DFT results

When CsCl-type MgSc is calculated with LDA, the volume is 22.1 Å3/atom.
Experimentally, GeO2 (P3221) has a volume of 13.53 Å³/atom (diffraction). We ran PBEsol on α-quartz GeO2 (P3221) and found that its volume is 13.6 Å3/atom.
We ran PBEsol on chalcopyrite ZnSnP2 (I-42d) and found that its volume is 22.3 Å3/atom.
As measured, NaF (Fm-3m) has a volume of 12.44 Å³/atom (303 K, diffraction). When rock-salt NaF (No. 225) is calculated with r²SCAN, the volume is 11.9 Å3/atom.
When Bi2S2Se (P2/m) is calculated with MACE-MPA-0+D3(BJ) (machine-learned potential), the volume is 26.5 Å3/atom.
When Li4Zn4AsP3 (P-43m) is calculated with PBEsol, the volume is 15.6 Å3/atom.
When WSi2 (I4/mmm) is measured, the volume is 13.48 Å³/atom (diffraction). When tetragonal WSi2 (No. 139) is calculated with PBEsol, the volume is 13.4 Å3/atom.
We ran PBE on NiAg2Al3 (No. 123) and found that its volume is 15.1 Å3/atom.
When K2PdBr3Cl (No. 38) is calculated with PBEsol, the volume is 31.8 Å3/atom.
When NiCu (No. 12) is calculated with PBEsol, the volume is 10.8 Å3/atom.
Experiment gives RbCl (Fm-3m) a volume of 35.63 Å³/atom (diffraction). When rock-salt RbCl is calculated with SevenNet-0 (machine-learned potential), the volume is 37.8 Å3/atom.
Measurements on CrSb2 (Pnnm) find a volume of 22.59 Å³/atom (diffraction). When CuAl2-type CrSb2 is calculated with MACE-MPA-0 (machine-learned potential), the volume is 21.0 Å3/atom.
We ran PBE on ordered In0.5Ga0.5Sb0.25P0.75 (No. 160) and found that its volume is 25.9 Å3/atom.
When AgTlSe (Pnma) is measured, the volume is 25.11 Å³/atom (diffraction). We ran PET-OMAD-S (machine-learned potential) on AgTlSe (Pnma) and found that its volume is 23.4 Å3/atom.
As measured, AlAs (F-43m) has a volume of 22.67 Å³/atom (diffraction). We ran PBE+D3(BJ)-ATM on wurtzite AlAs and found that its volume is 22.8 Å3/atom.
We ran PBE on ordered Mg0.2Zn0.8S (No. 160) and found that its volume is 20.7 Å3/atom.
Experiment gives ReAg2Cl6 (R-3) a volume of 23.19 Å³/atom (293 K, diffraction). We ran rev-vdW-DF2 on ReAg2Cl6 (No. 148) and found that its volume is 22.8 Å3/atom.
We ran PBE on ordered Cd0.5Zn0.125Hg0.375Se (No. 8) and found that its volume is 29.2 Å3/atom.
When Ru2Si (No. 62) is calculated with PET-OMAD-S (machine-learned potential), the volume is 12.8 Å3/atom.
When ordered Pt2Si0.5Ge0.5 (No. 141) is calculated with PBEsol, the volume is 15.8 Å3/atom.
We ran PET-OMat-S (machine-learned potential) on ordered MnS0.5Se0.5 (No. 156) (remark: not the ground state) and found that its volume is 24.3 Å3/atom.
When SrCaH4 (Pmc21) is calculated with BLYP+D3(BJ), the volume is 12.7 Å3/atom.
In experiments on PbS (Fm-3m), the volume is 25.86 Å³/atom (120 K, diffraction). When galena (PbS) (Fm-3m) is calculated with PET-OMat-S (machine-learned potential), the volume is 27.0 Å3/atom.
When LuB2C2 (P4/mbm) is measured, the volume is 9.76 Å³/atom (diffraction). We ran PET-MAD-S 1.6 (machine-learned potential) on LuB2C2 (No. 127) and found that its volume is 9.8 Å3/atom.